First-principles data

We ran DFT (r2SCAN) on monoclinic MgGa2V3O8 (space group C2/m) and found that its calculated E_g is 0.42 eV. We ran hybrid DFT (HSE06) on a random substitutional alloy of In2.167Sc3.833WO12 (space group R-3) and found that its calculated E_g is 4.56 eV. When CoTa2O6 (P42/mnm) is measured, the band gap is 3.22 eV (trirutile, powder, UV-Vis diffuse reflectance). When trirutile cobalt(II) tantalate is calculated with r2SCAN+U, the calculated E_g is 3.14 eV. We ran hybrid DFT (HSE06) on a random substitutional alloy of La0.125Y0.875VO3 (space group Pnma) and found that its calculated E_g is 2.36 eV.